DFT results

[r²SCAN] Bi2Sb4Te9, neutral Sb vacancy (site 1 of 4) in a sheet, 30-site supercell: distance between the outermost atomic planes = 7.522 Å, average displacement of first-nearest-neighbor atoms away from the defect site = -0.021 Å, maximum host-atom displacement = 0.289 Å
[PBEsol] VGe2Sb in R3m, (11-20) surface, 3.6 Å film: mean nearest-neighbor separation = 2.521 Å, vertical distance between the film's topmost and bottommost nuclei = 2.917 Å, shortest interatomic contact = 2.470 Å
[LDA] FeNiSi4 in R-3m: ΔHf = -0.4 eV atom⁻¹
[LDA] Fe-Ni compound Fe2Ni3 in C2/m, No. 12, (100) facet, 3.5 Å thick film: work function = 5.0 eV
[SevenNet-l3i5 (machine-learned potential)] TiSbSe2Te2 in Pm, No. 6 (remark: doubtful: it includes the strain energy of another functional's geometry): ΔHf = -0.5 eV atom⁻¹
[revPBE] Ni, slab cut parallel to the (10-10) plane, ~9 Å thick: net magnetic moment μ = 0.7 μB/atom
[WC] Ni-Al compound NiAl3 in C2/m, No. 12, (010) facet, 4.2 Å thick film (remark: doubtful: it includes the strain energy of another functional's geometry): γ_surf = 1.5 J m⁻²
[LDA] RuCoNi2Si8 in P2/m, Zn substituting for Ni (site 2 of 2), 1 in 4: near-Fermi-level density of states (DOS, window half-width ≈ 0.4 eV) = 0.297 states/eV per atom
[PBEsol] Ti-Cu-Al compound TiCuAl2 in P4/mmm, No. 123 (remark: without LO-TO splitting): highest-frequency Γ mode without LO–TO splitting = 297 cm⁻¹
[PBEsol] ilmenite CdTiO3 in R-3, N substituting for O, 8.33% N: total magnetic moment per cell = 0.998 μB, largest single-site spin moment (m_max) = 0.467 μB
[revPBE] Ti2HfN2O in I4mm, No. 107, (110) facet, 4.3 Å thick film: calculated band gap = 0.0 eV
[LDA] titanium tin sulfide TiSnS4 in C2/m, No. 12, two-dimensional (2D) nanosheet, N = 2 layers: work function = 6.5 eV
[PBEsol] niobium hydride NbH in I4/mmm, No. 139, Sb replacing Nb, 1 out of 16: near-Fermi-level density of states (DOS, window half-width ≈ 0.4 eV) = 0.549 states/eV per atom
[PBEsol] thiospinel Ti2LiS4: ΔHf = -1.4 eV atom⁻¹
[rVV10] Au-Zn-Ga compound AuZnGa in P31m, No. 157, In replacing Au (next to 6 Ga and 3 Zn), 1 out of 9 (remark: doubtful: it includes the strain energy of another functional's geometry): energy of substitution = 1.1 eV
[r²SCAN] Ta2WMoP4 in Cm, neutral Mo-on-Ta antisite (site 1 of 2), 24-atom cell: average displacement of first-nearest-neighbor atoms away from the defect site = -0.021 Å, maximum host-atom displacement = 0.027 Å
[rSCAN] TaK2SbO6 in P4/mmm, No. 123, N replacing O (next to 2 Ta), 16.7% N substitution: calculated HOMO-LUMO gap = 0.000 eV
[PBE] niobium carbide NbC in F-43m, No. 216, (110) facet, 10.3 Å thick film: mean nearest-neighbor separation = 2.050 Å, vertical distance between the film's topmost and bottommost nuclei = 8.583 Å, shortest interatomic contact = 2.016 Å
[B3LYP] gamma-AlLiO2: calculated largest energy gap near the Fermi level = 6.782 eV, calculated HOMO-LUMO gap = 6.782 eV
[MACE-MPA-0 (machine-learned potential)] Ti3CN2 in Immm, No. 71, (010) facet, 4.2 Å thick film: γ_surf = 1.9 J m⁻²
[PBE] GeSiCSn in R3m, No. 160, neutral Sn antisite on the Ge site, -2% biaxial epitaxial strain on (0001) (ordered-phase indexing), 28-atom simulation cell, elemental phases as reference: ΔEf = 1.1 eV
[r²SCAN] Cd4SSe3 in Pmm2: V/N = 28 Å^3/atom
[PBEsol] Hf-Zr-Mo-Pb compound Hf2ZrMoPb2 in Immm, No. 71, (001) facet, 22.7 Å thick film: near-Fermi-level density of states (DOS, window half-width ≈ 0.2 eV) = 0.539 states/eV per atom
[PBE] W3Ag in Cmmm, (010) surface, 6.6 Å film: work function = 4.7 eV
[PBE] In5GaN6 in P31m (remark: doubtful: it includes the strain energy of another functional's geometry): ΔHf = 0.0 eV atom⁻¹
[PBEsol] L12 Pt3Fe in Pm-3m, No. 221: V/N = 14 Å^3/atom [experiment: volume 14.42 Å³/atom (diffraction)]
[PBEsol] indium gallium nitride InGaN2 in Cm, No. 8: cell length a = 12.33 Å, lattice constant b = 3.347 Å, c-axis lattice parameter = 5.840 Å, mass density = 6.623 g cm⁻³, mean nearest-neighbor separation = 1.999 Å, angle β between the conventional lattice vectors a and c = 117.8 degrees
[PBE] HgBaGeSe4 in Ama2, No. 40, B replacing Ge, 1 out of 4: cell length a = 11.38 Å, lattice constant b = 11.23 Å, c-axis lattice parameter = 6.771 Å, mean dopant–neighbour distance over the 4 closest atoms = 2.076 Å, volume change per atom = -1.958 %
[r²SCAN] tin silicide SnSi3 in P21/m, No. 11: near-Fermi-level density of states (DOS, window half-width ≈ 0.4 eV) = 0.142 states/eV per atom
[RPBE] Ba6N2BiSb in P-6m2, No. 187: ΔHf = -0.7 eV atom⁻¹
[GLLB-SC] SrBaNF in R3m, No. 160: calculated minimum vertical band gap = 3.766 eV
[LDA] W-Mo compound WMo4 in Fmmm, No. 69: near-Fermi-level density of states (DOS, window half-width ≈ 0.2 eV) = 0.598 states/eV per atom